| Compound | Symmetry | Case | Functional | Remark | Result | experiment |
|---|---|---|---|---|---|---|
| B3 ZnO | - | - | r2SCAN meta-GGA | - | V/N 11.8 Å³/atom | ZnO (P63mc): volume = 11.90 Å³/atom (293 K, diffraction) |
| ScHSe | P-6m2 | - | r2SCAN meta-GGA | - | total magnetic moment per atom 0.00 μ_B/atom | - |
| CuAl2-type Ta2Ni | I4/mcm | (321) face, non-spin-polarized | r2SCAN meta-GGA | - | E_surf 2.96 J m-2 | - |
| Ca3LaO4 | I4132 | - | r2SCAN meta-GGA | - | width of the transparency window above the lowest plasmon 0.60 eV; hyperbolic bandwidth 0.00 eV; C* (CIE L*C*h) 39; CIELAB lightness 25; CIELAB a* 37; yellowness (b*) -11 | - |
| YOsSi3 | I4mm | (213) surface | DFT (PBEsol) | - | E_surf 1.69 J m-2 | - |
| Li3Ca4NbSi4 | P-43m | - | r2SCAN meta-GGA | - | shear modulus μ 25 GPa; E 64 GPa | - |
| Ba4Cu4Sn19 | I-43m | - | r2SCAN+rVV10 | - | heat of formation -0.29 eV per atom | - |
| ScGa2 | Cmcm | (011) surface | r2SCAN+rVV10 | - | E_surf 1.28 J m-2 | - |
| BaY2ReN5 | I4/mcm | - | HSEsol | - | calculated Eg (direct) 0.71 eV; calculated Eg^SOC 0.64 eV; theoretical density 7.27 g cm⁻³; formation energy with respect to competing phases 119 meV atom⁻¹ | - |
| Sr5Ge2N6 | C2/c | (201) face | r2SCAN meta-GGA | perhaps lowered by a distortion | E_surf 0.94 J m-2 | - |
| PbSn2O6 | P321 | - | r2SCAN meta-GGA | - | shear modulus μ 73 GPa; E 192 GPa | - |
| CdBeS2 | I-42d | carriers: holes | PBEsol, with HSE06's band energies | - | percentage of hole resistivity due to acoustic phonon scattering (rounded to the nearest 5%) 5 %; hole DOS effective mass from the HSE06 band structure 0.94 mₑ | - |